According to DFT (PBE), SrMn$_{12}$Fe (#226) has a unit-cell parameter a of 11.19 Å.
At the r2SCAN meta-GGA level, W$_{5}$Mo$_{2}$N$_{7}$ (#187) shows a unit-cell parameter a of 2.862 Å, a cell length c of 20.21 Å, a density of 14.01 g/cc, a mean nearest-neighbour distance of 2.171 Å, a shortest Mo nearest-neighbour distance of 2.239 Å and a longest Mo bond length in the first coordination shell of 2.249 Å.
At the DFT-LDA level, Sr$_{2}$TiSnO$_{6}$ (#123) shows a unit-cell parameter a of 5.573 Å, a cell length c of 3.958 Å, a density of 5.915 g/cc, a mean nearest-neighbour distance of 2.111 Å, a shortest O nearest-neighbour distance of 1.920 Å and a longest O bond length in the first coordination shell of 2.021 Å.
According to DFT (PBEsol), TaNb$_{2}$N$_{3}$ (#38) (-1.5% uniaxial strain parallel to [100]) has a unit-cell parameter a of 2.819 Å, a b-axis lattice constant of 2.939 Å, a cell length c of 15.27 Å, a density of 10.73 g/cc, a mean nearest-neighbour distance of 2.200 Å and a shortest N nearest-neighbour distance of 2.191 Å.
At the DFT (PBE) level, ordered Hg$_{0.5}$Zn$_{0.5}$Se (#160) (biaxially strained by +2.4% in the (11$\bar{2}$0) plane) shows a unit-cell parameter a of 4.284 Å, a cell length c of 21.40 Å, a density of 6.351 g/cc, a mean nearest-neighbour distance of 2.563 Å, a shortest Hg nearest-neighbour distance of 2.696 Å and a longest Hg bond length in the first coordination shell of 2.716 Å.
Measurements on CuF2 (P21/c) find a = 3.302, b = 4.56, c = 5.352 Å (295 K, powder X-ray diffraction, on the paper's own axes). Measurements on unstrained CuF2 (P21/c) find a density of 4.85 g/cm³. At the DFT (PBE) level, monoclinic CuF2 (P21/c) (-3% uniaxial strain along [001]) (remark: not the ground state) shows a unit-cell parameter a of 3.383 Å, a b-axis lattice constant of 4.678 Å, a cell length c of 5.247 Å, a density of 4.668 g/cc, a mean nearest-neighbour distance of 1.941 Å and a shortest F nearest-neighbour distance of 1.941 Å.
At the PBE+D3(BJ) level, TaMoS$_{2}$Se$_{2}$ (#187) shows a unit-cell parameter a of 3.289 Å, a cell length c of 12.31 Å, a density of 7.182 g/cc, a mean nearest-neighbour distance of 2.496 Å, a shortest Mo nearest-neighbour distance of 2.527 Å and a longest Mo bond length in the first coordination shell of 2.527 Å.
At the r2SCAN meta-GGA level, ScGa$_{3}$O$_{6}$ (#8) (biaxially strained by +1% in the (001) plane) shows a unit-cell parameter a of 11.28 Å, a b-axis lattice constant of 3.086 Å, a cell length c of 6.444 Å, a density of 5.402 g/cc, a mean nearest-neighbour distance of 1.919 Å and a shortest O nearest-neighbour distance of 1.841 Å.
According to PBE+U, MgFe$_{2}$Al$_{2}$O$_{6}$ (#58) has a unit-cell parameter a of 5.042 Å, a b-axis lattice constant of 5.738 Å and a cell length c of 8.927 Å.
At the DFT (PBE) level, Mo$_{2}$PtAg (#25) (-1% uniaxial strain parallel to [001]) shows a unit-cell parameter a of 2.752 Å, a b-axis lattice constant of 4.571 Å, a cell length c of 5.004 Å, a density of 13.05 g/cc, a mean nearest-neighbour distance of 2.750 Å and a shortest Pt nearest-neighbour distance of 2.752 Å.
At the DFT-LDA level, TiVO4 (I-4m2) (+0.75% biaxial strain in the (001) plane) shows a unit-cell parameter a of 3.749 Å, a cell length c of 9.116 Å, a density of 4.220 g/cc, a mean nearest-neighbour distance of 1.901 Å, a shortest Ti nearest-neighbour distance of 1.912 Å and a longest Ti bond length in the first coordination shell of 1.983 Å.
At the DFT (PBE) level, RbTlBi$_{2}$O$_{4}$ (#5) (-2% uniaxial strain parallel to [100]) shows a unit-cell parameter a of 7.662 Å, a density of 6.798 g/cc, a mean nearest-neighbour distance of 2.270 Å, a shortest O nearest-neighbour distance of 2.107 Å, a longest O bond length in the first coordination shell of 2.312 Å and an average lateral strain of 1.003 %.
According to DFT (PBE), Mo$_{6}$C$_{5}$ (#12) has a unit-cell parameter a of 5.356 Å, a b-axis lattice constant of 9.329 Å, a cell length c of 5.312 Å, a density of 8.448 g/cc, a mean nearest-neighbour distance of 2.078 Å and a ∠(a, c) of the conventional cell of 109.7 °.
At the DFT (PBEsol) level, HfZr2TaMo2 (Imm2) (-1.5% biaxial strain in the (001) plane) shows a unit-cell parameter a of 5.149 Å, a b-axis lattice constant of 5.646 Å, a cell length c of 7.738 Å, a density of 10.83 g/cc, a mean nearest-neighbour distance of 2.795 Å and a shortest Zr nearest-neighbour distance of 2.718 Å.
At the DFT (PBE) level, ordered CdS$_{0.5}$Se$_{0.5}$ (#166) (biaxially strained by -0.8% in the (0001) plane) shows a unit-cell parameter a of 3.943 Å, a cell length c of 19.65 Å, a density of 6.325 g/cc, a mean nearest-neighbour distance of 2.786 Å, a shortest Se nearest-neighbour distance of 2.841 Å and a longest Se bond length in the first coordination shell of 2.841 Å.
At the r2SCAN meta-GGA level, KCdI$_{3}$ (#221) (pressure: 8 GPa) shows a unit-cell parameter a of 5.532 Å, a density of 5.221 g/cc, a mean nearest-neighbour distance of 2.995 Å, a shortest Cd nearest-neighbour distance of 2.766 Å, a longest Cd bond length in the first coordination shell of 2.766 Å and a ΔV/V$_{0}$ of -19.29 %.